Simulation summary

HSE06 predicts that Y₂Be₂FeSi₂O₁₀ (P2₁/c) has a theoretical band gap of 4.06 eV.
HSE06 gives ZnSnF4 (Pnna) a theoretical band gap of 3.90 eV.
G0W0 with spin-orbit coupling predicts that cadmium(II) telluride (P6₂22) has a theoretical band gap of 0.95 eV. Experimentally, CdTe (β, F-43m) has a band gap of 1.44 eV (300 K).
G0W0 with spin-orbit coupling gives Bi₃InS₆ (P2₁/m) a theoretical band gap of 1.50 eV.
r2SCAN predicts that Hf2NiAl3 (R-3m) has a theoretical band gap of 0.00 eV.
HSE06 gives ZnGa₃ON₃ (P3m1) a theoretical band gap of 2.73 eV.
r²SCANh predicts that ZrZn8Si7Sb4As12 (P1) has a theoretical band gap of 1.39 eV.
HSE06+D3 predicts that CuInTeS (I212121) has a theoretical band gap of 1.01 eV.
DD-RSH-CAM with spin-orbit coupling gives BaSn3O4 (P-62c) a theoretical band gap of 2.96 eV.
r2SCAN gives TaNb₂C₃ (C2/m) a theoretical band gap of 0.00 eV.
DD-r²SCANH with spin-orbit coupling gives In₆MoO₁₂ (R-3) a theoretical band gap of 4.22 eV.
HSE06 predicts that Y2AuSe (Cmcm) has a theoretical band gap of 0.00 eV.
r²SCAN+rVV10 gives Sc₃HgS (Pnma) a theoretical band gap of 0.00 eV.
r2SCAN gives Cu₃Sn₄ (C2/m) a theoretical band gap of 0.00 eV.
an optimally tuned hybrid with spin-orbit coupling predicts that YSeCl (Pmmn) has a theoretical band gap of 4.02 eV.
HSE06 with spin-orbit coupling predicts that ordered Cd₀.₈₇₅Zn₀.₁₂₅Te (F-43m) has a theoretical band gap of 1.30 eV.
DD-r²SCANH with spin-orbit coupling gives ZnBeO2 (Pna21) a theoretical band gap of 6.23 eV.
DD-RSH-CAM with spin-orbit coupling predicts that BaTeS₃ (Pnma) has a theoretical band gap of 3.10 eV.
HSE06 gives Cs₂SiS₃ (C2/m) a theoretical band gap of 4.06 eV.
HSE06 predicts that RbCO₂N₆ (P-1) has a theoretical band gap of 4.34 eV.
r²SCANh predicts that HfSn₁₅S₃₂ (R-3m) has a theoretical band gap of 1.99 eV.
r2SCAN predicts that Ti15VSi16 (Cm) has a theoretical band gap of 0.00 eV.
r²SCANh gives Bi₂₃AlGe₂O₄₀ (P1) a theoretical band gap of 3.71 eV.
HSE06 gives LiH₅C₃O₄ (P2₁/c) a theoretical band gap of 6.48 eV.
HSE06 predicts that Li₂TlBr₅ (Cm) has a theoretical band gap of 2.54 eV.
HSE06 gives pyrochlore La2Ti2O7 (Fd-3m) a theoretical band gap of 4.43 eV. Experiment gives La2Ti2O7 (monoclinic perovskite, P21) a band gap of 3.8 eV.
HSE06 gives rhombohedral bismuth triselenide a theoretical band gap of 0.69 eV. In experiments on it, the band gap is 0.22 eV (rhombohedral tetradymite, 10 K, luminescence).
DD-RSH-CAM with spin-orbit coupling predicts that ordered Mg₀.₂₅Cd₀.₂₅Zn₀.₅Te (I-4) has a theoretical band gap of 2.51 eV.
r2SCAN gives Sc₄As₂O (I4/mmm) a theoretical band gap of 0.00 eV.
HSE06 predicts that Bi₇Ru₁₆SbO₄₈ (P-31m) has a theoretical band gap of 0.65 eV.
DD-RSH-CAM gives tetragonal silicon(IV) sulfide a theoretical band gap of 5.24 eV.
r2SCAN predicts that BaPd₂PbAs (P4/nmm) has a theoretical band gap of 0.00 eV.